First-principles data

Within PBEsol, cubic LuH2 (+2.25% biaxial strain in (001), no Poisson relaxation) is found to have a lowest zone-center optical phonon frequency (negative if imaginary) of 936.9 cm⁻¹, a phonon-induced electrical resistivity parallel to the basal plane at room temperature of 12.87 micro-ohm cm, a c-axis resistivity due to electron-phonon scattering at room temperature of 13.20 micro-ohm cm, an electron-phonon coupling constant λ of 0.284 and an electronic mean free path at room temperature of 11.00 nm. Measurements on unstrained LuH2 (cubic fluorite, Fm-3m) find a resistivity of 9.3 μΩ cm (295 K, four-probe resistivity). NaInSe2 (R-3m) (external pressure of 1 GPa) was studied in HSE06@PBE, where its computed E_gap equals 1.8 eV. Within PBEsol, Ti2CGe MAX phase (P63/mmc) (-0.75% strain applied along the [0001] axis) is found to have a mean transverse strain ε_trans of 0.202 %. InGaN2 (P-4m2) was studied in rSCAN, where its computed smallest direct gap equals 0.738 eV. In experiments on In0.5Ga0.5N (alloy, wurtzite, P63mc), the band gap is 1.75 eV (film, 295 K, optical absorption). Within PBE, TiSiC2 (R3m) (+1.5% (0001) biaxial strain) is found to have a cell volume per atom of 12 A^3/atom. Within PBEsol, CuIr (P-3m1) (remark: without LO-TO splitting) is found to have a top zone-centre optical mode of 250 cm⁻¹. Within PET-OMAD-S (machine-learned potential), zinc-blende AlP (F-43m) (at 1.5 GPa) is found to have a cell volume per atom of 20 A^3/atom. Within PBEsol, KLiSe (P4/nmm) (+0.75% (110) biaxial strain) is found to have a lowest zone-center optical phonon frequency (negative if imaginary) of 90.38 cm⁻¹, an average lattice thermal conductivity at room temperature of 3.403 W/(m·K), a phonon thermal conductivity perpendicular to the c-axis at room temperature of 4.125 W/(m·K), a κL along the c axis at room temperature of 1.959 W/(m·K) and an average κL at room temperature (isotopically pure) of 3.588 W/(m·K). Al (Fm-3m) (external pressure of 9 GPa) was studied in r2SCAN, where its cell volume per atom equals 15 A^3/atom. In experiments on Al (Fm-3m) at ambient pressure, the volume is 16.60 Å³/atom (diffraction). Y2C (R-3m) (+3% strain applied along the [0001] axis) was studied in PBEsol (remark: without LO-TO splitting), where its top zone-centre optical mode equals 397 cm⁻¹. WTiN (Pmn21) was studied in PBEsol, where its heat of formation equals -1.0 eV per atom. Within PET-OMAD-S (machine-learned potential), TiRuIrAl (F-43m) is found to have a cell volume per atom of 14 A^3/atom.